{"formula": "tetraarsenic triselenide (As4Se3)", "sg": "R-3m", "case": "at p = 3 GPa", "xc": "rev-vdW-DF2", "atomic volume [Å³/atom]": 22}
{"formula": "Ta2TiN3", "sg": "Amm2", "xc": "optB86b-vdW", "atomic volume [Å³/atom]": 10}
{"formula": "Cd2 S2 Se3 Te1 Zn4", "sg": "C2", "xc": "MACE-MPA-0+D3(BJ) (machine-learned potential)", "atomic volume [Å³/atom]": 24}
{"formula": "ordered TlCd0.5Zn0.5F3", "sg": "P4/mmm", "case": "-1.2% isotropic strain within the (001) plane", "xc": "SevenNet-0 (machine-learned potential)", "atomic volume [Å³/atom]": 16}
{"formula": "zinc selenide (ZnSe)", "case": "under uniaxial strain of +1.5% in the [001] direction", "xc": "PET-OMat-S (machine-learned potential)", "atomic volume [Å³/atom]": 24, "experiment": "unstrained ZnSe (F-43m): volume = 22.55 Å³/atom (diffraction)"}
{"formula": "Ba2 Bi1 O6 Sc1", "sg": "Fm-3m", "xc": "MACE-MPA-0 (machine-learned potential)", "atomic volume [Å³/atom]": 15}
{"formula": "Ti4InC2S", "sg": "P-6m2", "xc": "MS0", "atomic volume [Å³/atom]": 14}
{"formula": "ordered Mg0.5Cd0.5Te", "sg": "Pmn21", "xc": "PET-OMat-S (machine-learned potential)", "atomic volume [Å³/atom]": 35}